trigonal selenium by HSE06+D3 => calculated band-gap energy 1.5 eV; vs observed: band gap 1.84 eV (gray, helical chains)
Mg2Pb [Fm-3m] by BLYP => ΔE_f -0.2 eV atom⁻¹; vs observed: formation enthalpy -52.72 kJ/mol, or -0.1821 eV/atom
B20 PtAl [P213] by vdW-DF3-opt2 => mean atomic volume 15 A^3/atom
Pb₅S₂I₆ [C2/m, No. 12], using the r2SCAN-rVV10 relaxed structure by G0W0 from HSE06 => calculated smallest direct gap 2.90 eV; vs observed: band gap 1.73 eV (diffuse reflectance)
L12-ordered PtFe₃ by r2SCAN+rVV10 => energy of cohesion 5.37 eV atom⁻¹
Ba8Sn4S15 [Pca21] by B3LYP => ΔE_f -1.7 eV atom⁻¹
CoGa2O4 [Imma] by DFT-HSE06 (remark: of the electrons alone, at long wavelengths) => refractive index (RI) 1.97, Δn 0.0197; vs observed: CoGa2O4 (spinel, Fd-3m): refractive index 1.999 (single crystal, at 600 nm, ellipsometry)
In₂Ba₂Se₅ [Pbca, No. 61] by r2SCAN0 => cell length a 12.321 Å, unit-cell edge length b 13.758 Å, cell parameter along the c axis 13.282 Å; vs observed: a = 12.225, b = 13.657, c = 13.182 Å (diffraction, on the paper's own axes)
matlockite-type barium fluorochloride [P4/nmm, No. 129] by vdW-DF-cx => mean atomic volume 23 A^3/atom; vs observed: volume 23.56 Å³/atom (diffraction)
pseudo-hollandite Cr₅TlSe₈ by RPBE (remark: in its own antiferromagnetic order) => net magnetic moment μ 0.0 μB per atom
celestine (SrSO4) [Pnma] by AM05 => mean atomic volume 13 A^3/atom; vs observed: volume 12.83 Å³/atom (diffraction)
monoclinic arsenic telluride by r2SCAN+D3 => rigidity modulus μ of the isotropic aggregate 18.5 GPa, isotropic modulus of elasticity E 44.7 GPa, Poisson's ratio (polycrystalline average) 0.210, c11 39.3 GPa, c12 7.6 GPa, c13 7.9 GPa
Nd2Zr2O7 [Fd-3m] by DFT-HSE06 (remark: without LO-TO splitting) => highest optical phonon frequency at Γ 762 cm^-1
rock-salt LiCl [Fm-3m], on the r2SCAN structure by HISS => calculated smallest direct gap 8.53 eV; vs observed: band gap 9.4 eV (NaCl structure)
1T-tin disulfide, using the r2SCAN-rVV10 relaxed structure by HSE06 with spin-orbit coupling => calculated smallest direct gap 2.74 eV; vs observed: smallest direct gap 2.88 eV (CdI2 type, single crystal, forbidden direct transitions, optical absorption)
schreibersite (triiron phosphide) by B3LYP (remark: in its own antiferromagnetic order) => net magnetic moment μ 0.0 μB per atom; vs observed: saturation moment per atom 1.35 μB